When Cd₄Se₃Te (space group P3m1) is calculated with PBE, the enthalpy of formation is -0.57 eV atom⁻¹.
We ran PBEsol on Al₄GaN₈Sc₃ (space group R-3m) (remark: doubtful: it includes the strain energy of another functional's geometry) and found that its enthalpy of formation is -1.42 eV atom⁻¹.
We ran PBEsol on S₂TeZn₃ (space group P3m1) and found that its effective mass of electrons is 0.13 mₑ.
We ran PBE on Na₃Nb₂O₉Ta (space group Cm) (remark: doubtful: it includes the strain energy of another functional's geometry) and found that its enthalpy of formation is -2.54 eV atom⁻¹.
When a 2D form of indium monotelluride is calculated with LDA, the mean nearest-neighbour distance is 2.780 Å, the z_max − z_min of the atomic positions is 3.706 Å, the unit cell dimension a is 4.240 Å, the unit cell dimension b is 11.18 Å and the average Te-site bond length (3 nearest neighbors) is 2.838 Å.
When Au2In (space group Amm2) (+3% biaxial strain in the (001) plane) is calculated with optB88-vdW, the density of states within about 0.2 eV of the Fermi energy is 0.302 states/eV per atom.
When Ge₃Ni₄Pt₄Sn₅ (space group Pm) is calculated with PBEsol, the mean first-shell distance ⟨R⟩ for the Sn site is 2.778 Å.
When HfO₈Ti₃ (space group Immm) is calculated with PBE, the V/N is 11.2 Å³/atom.
When a 2D form of S₃Se₃Zr₂ is calculated with r²SCAN, the calculated minimum direct band gap is 0.793 eV.
When Ge₃Si₂Sn (space group I-4m2) (ε_biax = -0.75% in the (001) plane) is calculated with GFN1-xTB (tight binding), the lowest zone-center optical phonon frequency (negative if imaginary) is 44.64 1/cm.
When O₈Si₃Zr (space group Fmm2) (+3% biaxial strain in (100), no Poisson relaxation) is calculated with CHGNet 0.3.0 (machine-learned potential), the strain energy E_s is 23.39 meV per atom and the average in-plane stress (σ_xx + σ_yy)/2 (tensile > 0) is 5.804 GPa.
When Ba2LaTaO6 (space group R-3) is calculated with RPBE, the calculated band-gap energy is 3.66 eV.
When CdMgO₃Sn (space group P4mm) is calculated with r²SCAN, the calculated band-gap energy is 1.04 eV.
We ran GW (G0W0@PBE) on wurtzite GaN (space group P63mc) (-1.5% biaxial strain in the (0001) plane) and found that its calculated minimum direct band gap is 2.925 eV. In the lab, unstrained GaN (wurtzite, P63mc) shows a band gap of 3.51 eV (2 K).
When Al2B2N3P (space group Pmm2) is calculated with r²SCAN (remark: doubtful: it includes the strain energy of another functional's geometry), the enthalpy of formation is -0.26 eV atom⁻¹.
When Hf6AlC7 (space group R-3m) is calculated with PBEsol, the calculated band-gap energy is 0.00 eV.
We ran MACE-MPA-0 (machine-learned potential) on lithium indium oxide (space group R-3m) and found that its lowest zone-center optical phonon frequency (negative if imaginary) is 77.04 1/cm.
When AsBiGa₂ (space group P-4m2) (-2.25% biaxial strain in (110), no Poisson relaxation) is calculated with SevenNet-0 (machine-learned potential) (remark: without LO-TO splitting), the maximum zone-center phonon frequency (no LO-TO splitting) is 202 1/cm.
We ran GW (G0W0@LDA) on KNbO3 (space group P4mm) (-2.4% biaxial strain in the (001) plane) and found that its calculated minimum direct band gap is 4.285 eV.
When LiAlS2 (space group P3m1) is calculated with PBE (remark: doubtful), the directionally averaged hole effective mass (harmonic mean) is 0.978 mₑ.
We ran LDA on Al₄AsP₂Sb (space group Pmm2) (ε_[010] = +2%, uniaxial) and found that its V/N is 22.7 Å³/atom.
When a 2D form of Cl₂P₂TiZr (biaxial in-plane strain ε = +1%) is calculated with r²SCAN (remark: doubtful), the electron affinity is 5.67 eV.
When Na2TaNbO6 (space group Fm-3m) (-1% uniaxial strain along [110]) is calculated with HSE06@PBE, the calculated minimum direct band gap is 3.783 eV.
We ran PBEsol on Ag₄CsI₆Rb (space group Amm2) (ε_[010] = +2.4%, uniaxial) and found that its unit cell dimension a is 5.766 Å, its unit cell dimension b is 11.47 Å, its c-axis length is 13.84 Å, its crystallographic density D_x is 5.120 g/cm^3, its mean nearest-neighbour distance is 2.973 Å and its shortest I–X distance (X in the first shell) is 2.774 Å.